formula & symmetry & case & method & remark & result & experiment \\
\hline
rhombohedral CoPtNiSi3 & R3m & - & r2SCAN & - & lattice parameter along the a axis 3.720 angstrom; unit-cell edge length c 20.24 angstrom; mass density 8.152 g/cm³; mean nearest-neighbour distance 2.307 angstrom; average distance between Pt and its 10 nearest neighbours 2.632 angstrom & - \\
ScInTe$_2$ & R3m, rhombohedral & - & PBEsol & - & lattice parameter along the a axis 4.097 angstrom; unit-cell edge length c 24.13 angstrom; mass density 5.894 g/cm³; mean nearest-neighbour distance 3.011 angstrom; average distance between Te and its 3 nearest neighbours 2.912 angstrom & - \\
SrCeN2 & R-3m & - & HSE06 & - & lattice parameter along the a axis 3.608 angstrom; unit-cell edge length c 17.91 angstrom; mass density 6.309 g/cm³; mean nearest-neighbour distance 2.494 angstrom; average distance between Ce and its 6 nearest neighbours 2.415 angstrom & a = 3.622, c = 17.958 Å (diffraction) \\
Ni$_2$AsSe$_2$ & - & atomically thin sheet & r2SCAN+D3(BJ) & - & lattice parameter along the a axis 3.562 angstrom; mean nearest-neighbour distance 2.373 angstrom; vertical height h between the lowest and highest atoms 4.845 angstrom & - \\
Zr2Mn2Co2SnPb & P-4m2 & 1 + 1 superlattice & r2SCAN & not the ground state & lattice parameter along the a axis 4.546 angstrom; unit-cell edge length c 6.529 angstrom; average distance between Pb and its 8 nearest neighbours 2.835 angstrom & - \\
rhombohedral Bi & - & - & PBEsol & - & lattice parameter along the a axis 4.528 angstrom; unit-cell edge length c 11.63 angstrom; mass density 10.08 g/cm³; mean nearest-neighbour distance 3.080 angstrom; average distance between Bi and its 6 nearest neighbours 3.264 angstrom & a = 4.537, c = 11.838 Å (As type, hexagonal axes, X-ray diffraction), density = 9.8 g/cm³ (rhombohedral, 298 K) \\
ordered GeS$_{0.25}$Se$_{0.75}$ & Pm, monoclinic & - & r2SCAN+rVV10 & - & lattice parameter along the a axis 4.518 angstrom; unit cell dimension b 3.754 angstrom; unit-cell edge length c 10.87 angstrom; mass density 5.039 g/cm³; mean nearest-neighbour distance 2.504 angstrom; conventional unit-cell parameter β 90.33 ° & - \\
Pd$_3$S & Cmcm, orthorhombic & - & r2SCAN & - & lattice parameter along the a axis 7.360 angstrom; unit cell dimension b 5.351 angstrom; unit-cell edge length c 6.410 angstrom; mass density 9.242 g/cm³; mean nearest-neighbour distance 2.321 angstrom; average distance between S and its 6 nearest neighbours 2.346 angstrom & Pd3S (orthorhombic high-temperature phase, Ama2): density = 9.58 g/cm³ (quenched, direct density measurement) \\